- monoclinic aluminum tantalate (Pc): DFT-PBE E$_{form}$ -2.86 eV/atom
- PbMgSeTe (R3m): DFT-r2SCAN (remark: doubtful: it includes the strain energy of another functional's geometry) E$_{form}$ -0.86 eV/atom
- monoclinic HfTi$_3$Si$_4$ (Pm), 30% unlike-species pairs, Pm ordering: PET-OMAD-S (machine-learned potential) E$_{form}$ -0.86 eV/atom
- monoclinic V$_2$CrMnO$_6$ (P2$_1$/m): PBE+U E$_{form}$ -2.27 eV/atom
- Al2AsSb (P3m1): DFT-PBE E$_{form}$ -0.28 eV/atom
- monoclinic Ce$_2$TaPO$_8$ (Cm): DFT-PBE E$_{form}$ -2.76 eV/atom
- rhombohedral NaWO$_2$ (R$\bar{3}$m): DFT-r2SCAN E$_{form}$ -1.69 eV/atom
- hexagonal YLiSi (P$\bar{6}$2m): DFT-PBEsol E$_{form}$ -0.64 eV/atom
- trigonal B$_2$CTe (P3m1): MACE-MPA-0 (machine-learned potential) (remark: doubtful: it includes the strain energy of another functional's geometry) E$_{form}$ 0.73 eV/atom
- tetragonal CdSnO$_2$ (P4mm): r2SCAN+rVV10 (remark: doubtful: it includes the strain energy of another functional's geometry) E$_{form}$ -1.19 eV/atom
- AlB2-type niobium diboride: RPBE E$_{form}$ -0.72 eV/atom [experiment: formation enthalpy -255.9 kJ/mol, or -0.8841 eV/atom (298 K, fluorine bomb calorimetry)]
- orthorhombic barium iron niobate (Amm2), ferromagnetic configuration: DFT-PBE E$_{form}$ -2.50 eV/atom
- cubic KLaHfBiO$_6$ (F$\bar{4}$3m): DFT-PBEsol E$_{form}$ -2.40 eV/atom
- monoclinic In$_2$Sb$_2$SeTe$_5$ (Cm): PBE+D3(BJ) E$_{form}$ -0.17 eV/atom
- tetragonal TaVO$_5$ (I4mm): DFT-PBE (remark: doubtful: it includes the strain energy of another functional's geometry) E$_{form}$ -2.40 eV/atom
- KCr8O13 (R-3): PBE+U E$_{form}$ -2.23 eV/atom
- monoclinic PtPdIr$_2$Si$_4$ (Pm): DFT-PBE E$_{form}$ -0.69 eV/atom
- trigonal MoFeP$_2$ (P$\bar{3}$m1): DFT-PBE E$_{form}$ -0.54 eV/atom
- hexagonal Zr$_2$InSi (P6$_3$/mmc): DFT (LDA) (remark: doubtful: it includes the strain energy of another functional's geometry) E$_{form}$ -0.46 eV/atom
- tetragonal Fe$_2$Co$_3$Cu$_3$ (P4mm): DFT-r2SCAN E$_{form}$ 0.06 eV/atom
- K2LuCuI6 (Fm-3m): DFT-PBEsol E$_{form}$ -1.24 eV/atom
- trigonal GaAl$_2$AsSb$_2$ (P3m1): DFT (LDA) E$_{form}$ -0.22 eV/atom
- orthorhombic Co$_3$CAs (Cmcm): DFT-PBE E$_{form}$ 0.01 eV/atom
- tetragonal HfZrSn$_2$O$_8$ (I$\bar{4}$): SevenNet-0 (machine-learned potential) E$_{form}$ -2.51 eV/atom